Calculated properties

- CrInFCl2 (P4/mmm), spins parallel: PBEsol volume 20.0 Å³/atom
- NpCs2Cl6 (Fm-3m): MACE-MPA-0+D3(BJ) (machine-learned potential) volume 33.3 Å³/atom
- B4N3Sb (Amm2): GFN1-xTB (tight binding) volume 10.5 Å³/atom
- Ni5Mn (P-62m), -0.75% biaxial strain in the (0001) plane: MEAM (force field) volume 11.1 Å³/atom
- MnCo4Ga3 (Pmmm): MACE-MPA-0 (machine-learned potential) volume 12.0 Å³/atom
- ordered MoSe0.25Te1.75 (P3m1), -1.2% biaxial strain in the (0001) plane: r2SCAN+rVV10 volume 24.6 Å³/atom
- trizinc diantimonide (C2/m), -2.4% biaxial strain in the (010) plane: PBEsol volume 23.6 Å³/atom
- NaCl-type cadmium sulfide, at 2.5 GPa: r2SCAN+SOC volume 19.8 Å³/atom [experiment: CdS (F-43m) at ambient pressure: volume 24.81 Å³/atom (diffraction)]